DFT results

Crystal & Symmetry & System & Method & Remark & Result & experiment \\
\hline
orthorhombic HfTaNbZrO$_8$ & Cmm2 & +1% uniaxial strain along [100] & PBE & - & cell volume per atom 12.6 Å3/atom & - \\
trigonal Ga$_3$NP$_2$ & P3m1 & - & PBEsol & - & B$_0$ 99 GPa & - \\
rock-salt calcium sulfide & - & - & PBEsol & - & cell volume per atom 22.4 Å3/atom & volume = 23.03 Å³/atom (diffraction) \\
β-manganese dioxide & - & - & SevenNet-0 (machine-learned potential) & - & cell volume per atom 9.7 Å3/atom & volume = 9.26 Å³/atom (diffraction) \\
PdPt2Co3O6 & C2/m & +1.2% biaxial strain in the (001) plane & PBEsol & - & maximum first-shell bond length around platinum 1.980 angstrom; strain along the (001) plane normal -0.631 % & - \\
NbSSe & - & freestanding sheet & PBE & doubtful & vacuum work function 5.87 eV & - \\
Zr3CN2 & P-3m1 & - & rVV10 & - & mean density of states in a window of roughly ±0.2 eV centred on E$_F$ 0.314 states/eV per atom & - \\
tetragonal W$_4$Nb & I4/mmm & - & PBE & - & lowest zone-center optical phonon frequency (negative if imaginary) 104.7 cm-1 & - \\
Si2N2O & Cmc21 & -3% biaxial strain in the (010) plane & PBEsol & - & strain-induced change in total energy 21.75 meV per atom; half-trace of the in-plane stress tensor (compression negative) -9.434 GPa & - \\
cubic SnZrO$_3$ & Pm$\bar{3}$m & - & MACE-MPA-0 (machine-learned potential) & - & cell volume per atom 14.7 Å3/atom & - \\
HfTiSe2Te2 & - & sheet, +2.4% uniaxial strain in its plane, at right angles to a shortest lattice vector & PBE & - & transverse in-plane strain ε$_{trans}$ -0.926 % & - \\
cubic CoAg$_2$ & Fm$\bar{3}$m & - & PBEsol & - & ρ 8.855 g/cc; average nearest-neighbour interatomic distance 2.557 angstrom; unit-cell edge length a 5.906 angstrom; avg. NN distance at the Ag site (4 neighbors) 2.557 angstrom & - \\
tetragonal lanthanum oxyfluoride & - & -3.6% uniaxial strain along [110] & revPBE & - & cell volume per atom 16.5 Å3/atom & unstrained LaOF (P4/nmm): volume = 16.32 Å³/atom (diffraction) \\
trigonal InGa$_2$As$_3$ & P3m1 & - & GFN1-xTB (tight binding) & - & B$_0$ 59 GPa & - \\
orthorhombic Sc$_3$InN$_4$ & Cmmm & +1% uniaxial strain along [001] & LDA & - & hole effective mass m$_h$* harmonically averaged over directions 0.398 m0 & - \\
monoclinic InAl$_7$P$_5$As$_3$ & Cm & - & PET-OMAD-S (machine-learned potential) & - & cell volume per atom 21.9 Å3/atom & - \\